Compound & Space group & System & Method & Remark & Result & observed \\
\hline
monoclinic AgInSn & Cm & +1% isotropic strain within the (010) plane & RPBE & - & N(E) within ~0.2 eV of E$_F$ 0.442 states/eV per atom & - \\
orthorhombic Ti$_2$NbVSi$_4$ & Pmmm & +3% isotropic strain within the (001) plane & DFT-PBEsol & - & N(E) within ~0.2 eV of E$_F$ 0.594 states/eV per atom; total energy per atom referenced to zero strain 13.11 meV per atom; avg. in-plane stress (+ = tension) 4.907 GPa & - \\
monoclinic SiC & Cm & - & DFT-PBE & - & N(E) within ~0.2 eV of E$_F$ 0.165 states/eV per atom & - \\
monoclinic Ta$_2$TiVC$_4$ & C2/m & +2% uniaxial strain parallel to [010] & SCAN & - & N(E) within ~0.2 eV of E$_F$ 0.400 states/eV per atom & - \\
hexagonal ZrN & P6$_3$/mmc & - & DFT (LDA) & - & N(E) within ~0.2 eV of E$_F$ 0.343 states/eV per atom; mean Fermi velocity ⟨v$_F$⟩ 5.676 10⁵ m/s & - \\
hexagonal GaBi$_5$ & P$\bar{6}$2m & - & DFT-PBEsol & doubtful & N(E) within ~0.2 eV of E$_F$ 0.587 states/eV per atom & - \\
ZrTaGe2 & Pmm2, no. 25 & at 10 GPa & DFT (LDA) & - & N(E) within ~0.2 eV of E$_F$ 0.465 states/eV per atom & - \\
rhombohedral NiCuAl$_2$ & R3m & cell parameters taken from AgCuAl$_2$ & DFT-PBE & - & N(E) within ~0.2 eV of E$_F$ 0.542 states/eV per atom; polarization-averaged intraband plasma energy 5.658 eV; intraband plasma frequency ω$_p$ (E ∥ ab) 5.505 eV; bare c-axis plasma frequency ω$_p$,c 5.952 eV; product of resistivity and electron mean free path, averaged over directions 10.88 10⁻¹⁶ Ω m²; resistivity–mean free path product in the basal plane 10.48 10⁻¹⁶ Ω m² & - \\
rhombohedral MnCoNi$_6$ & R$\bar{3}$m & under 4 GPa & DFT-PBEsol & - & N(E) within ~0.2 eV of E$_F$ 1.351 states/eV per atom; spin polarization around the Fermi energy -31.44 %; largest local spin magnetic moment μ$_{spin}$ 3.047 Bohr magnetons & - \\
monoclinic Pt$_2$Ni$_2$Ga$_3$Al$_3$ & Pm & -1.5% isotropic strain within the (001) plane & DFT-PBE & - & N(E) within ~0.2 eV of E$_F$ 0.228 states/eV per atom; total energy per atom referenced to zero strain 5.503 meV per atom; avg. in-plane stress (+ = tension) -3.981 GPa & - \\
FeNiTe2 & P-3m1 & - & DFT-PBEsol & - & N(E) within ~0.2 eV of E$_F$ 0.943 states/eV per atom; mean Fermi velocity ⟨v$_F$⟩ 3.016 10⁵ m/s & - \\
monoclinic Si$_4$CSn$_3$ & Pm & under 0.5 GPa & r2SCAN+rVV10 & doubtful: the k-mesh, or the interpolation on it, may be too coarse & N(E) within ~0.2 eV of E$_F$ 0.185 states/eV per atom & - \\
orthorhombic PtSn$_4$ & Ccce & - & vdW-DF-C09 & - & N(E) within ~0.2 eV of E$_F$ 0.363 states/eV per atom & - \\
SrRuO3 & I4/mcm & -0.5% biaxial strain in the (001) plane & DFT-PBEsol & - & N(E) within ~0.2 eV of E$_F$ 0.537 states/eV per atom; spin polarization around the Fermi energy -17.21 %; largest local spin magnetic moment μ$_{spin}$ 0.845 Bohr magnetons; total energy per atom referenced to zero strain 0.564 meV per atom; avg. in-plane stress (+ = tension) -1.532 GPa & SrRuO3 (Pnma): ordered moment = 1.4 μB (for Ru, at a low temperature, by neutron diffraction, on a powder) \\
tetragonal PbCdTe$_2$ & P4/mmm & under 1.5 GPa & SCAN & - & N(E) within ~0.2 eV of E$_F$ 0.195 states/eV per atom; mean Fermi velocity ⟨v$_F$⟩ 5.625 10⁵ m/s & - \\
LiNi & Pm-3m & - & DFT-PBE & doubtful & N(E) within ~0.2 eV of E$_F$ 0.809 states/eV per atom & - \\